Benchmark for KMoO2(AsO4) (Pnma)

### Volume
| source | value | notes |
|---|---|---|
| r²SCAN | 13.85 Å³/atom | calculated |
| measured | 13.70 Å³/atom | 293 K, diffraction |